Computed values

Sr-Pt-Zn-Ga compound SrPtZnGa [R3m, no. 160]; PET-OMat-S (machine-learned potential); elastic tensor component C44: 15.25 GPa; Poisson's ratio ν_H in the Hill approximation: 0.342; longitudinal wave velocity of the polycrystalline aggregate: 3.455 km s⁻¹; transverse acoustic velocity v_T in polycrystalline form: 1.693 km s⁻¹; Debye temperature Θ_D from the average sound velocity: 198.4 K
Cd3Mg2ZnS4Se2 [P3m1, no. 156]; SevenNet-0 (machine-learned potential); elastic tensor component C44: 11.62 GPa; ω_max(Γ) of the simulation cell: 328.2 cm⁻¹; excess enthalpy over a mechanical mixture of P3m1 Cd3Zn3S4Se2 and P3m1 Cd3Mg3S4Se2: -3.007 meV atom⁻¹
indium gallium antimonide In2GaSb3 [P3m1, no. 156]; DFT (PBEsol); elastic tensor component C44: 20.42 GPa
ordered Hf0.5Zr0.5As [P-6m2, no. 187]; MACE-MPA-0 (machine-learned potential); elastic tensor component C44: 111.0 GPa
indium gallium aluminum selenide InGa5Al2Se8 [P3m1, no. 156]; SevenNet-l3i5+D3(BJ) (machine-learned potential); elastic tensor component C44: 6.48 GPa; Poisson's ratio ν_H in the Hill approximation: 0.311
Cd2AsCl [P3m1, no. 156]; PET-MAD-S 1.6 (machine-learned potential); elastic tensor component C44: 6.80 GPa; Poisson's ratio ν_H in the Hill approximation: 0.352; longitudinal wave velocity of the polycrystalline aggregate: 3.092 km s⁻¹; transverse acoustic velocity v_T in polycrystalline form: 1.476 km s⁻¹; Debye temperature Θ_D from the average sound velocity: 160.2 K
BiSbI6 [R-3, no. 148]; PET-OMat-S+D3(BJ) (machine-learned potential); elastic tensor component C44: 5.75 GPa; ω_max(Γ) of the simulation cell: 164.9 cm⁻¹; excess enthalpy over a mechanical mixture of R-3 BiI3 and R-3 SbI3: 0.647 meV atom⁻¹
Ir-Co compound Ir3Co7 [P3m1, no. 156]; SevenNet-l3i5 (machine-learned potential); elastic tensor component C44: 88.70 GPa; Poisson's ratio ν_H in the Hill approximation: 0.317
Mn-Fe-Co compound MnFe2Co [P3m1, no. 156]; MEAM (force field); elastic tensor component C44: 42.77 GPa; Poisson's ratio ν_H in the Hill approximation: 0.366; longitudinal wave velocity of the polycrystalline aggregate: 5.519 km s⁻¹; transverse acoustic velocity v_T in polycrystalline form: 2.535 km s⁻¹; Debye temperature Θ_D from the average sound velocity: 374.8 K
titanium molybdenum carbide TiMoC [P3m1, no. 156]; DFT (PBE); elastic tensor component C44: 12.99 GPa
InGaSe2 [P-3m1]; PET-OMat-S+D3(BJ) (machine-learned potential); elastic tensor component C44: 8.62 GPa; Poisson's ratio ν_H in the Hill approximation: 0.277
Fe-Co-Ni compound FeCoNi [I4mm, no. 107]; MEAM (force field); elastic tensor component C44: 84.81 GPa; Poisson's ratio ν_H in the Hill approximation: 0.338; longitudinal wave velocity of the polycrystalline aggregate: 5.821 km s⁻¹; transverse acoustic velocity v_T in polycrystalline form: 2.880 km s⁻¹; Debye temperature Θ_D from the average sound velocity: 428.4 K [measured: FeCoNi (alloy, Fm-3m): Poisson's ratio = 0.34 (isotropic average from single-crystal sound velocities)]
Sn4Ge8SeS3Te8 [P3m1, no. 156]; PET-MAD-S 1.6 (machine-learned potential); elastic tensor component C44: 27.86 GPa; ω_max(Γ) of the simulation cell: 221.6 cm⁻¹; excess enthalpy over a mechanical mixture of P3m1 SnGe2SeTe2 and P3m1 SnGe2STe2: 0.108 meV atom⁻¹; Poisson's ratio ν_H in the Hill approximation: 0.214; longitudinal wave velocity of the polycrystalline aggregate: 3.137 km s⁻¹; transverse acoustic velocity v_T in polycrystalline form: 1.891 km s⁻¹
scandium aluminate [R3c, no. 161]; rigid-ion Morse (force field); elastic tensor component C44: 95.61 GPa; Poisson's ratio ν_H in the Hill approximation: 0.285; longitudinal wave velocity of the polycrystalline aggregate: 9.434 km s⁻¹; transverse acoustic velocity v_T in polycrystalline form: 5.173 km s⁻¹; Debye temperature Θ_D from the average sound velocity: 796.0 K [measured: ScAlO3 (perovskite, Pnma): longitudinal speed of sound = 10.08 km/s (isotropic aggregate), transverse speed of sound = 5.72 km/s (isotropic aggregate)]
In3GaAlP5 [R3m]; GFN1-xTB (tight binding); elastic tensor component C44: 25.95 GPa; Poisson's ratio ν_H in the Hill approximation: 0.316; theoretical Vickers hardness (H_v, empirical model): 4.398 GPa
WPBr [R3m]; PBE+D3(BJ); elastic tensor component C44: 37.35 GPa; Poisson's ratio ν_H in the Hill approximation: 0.204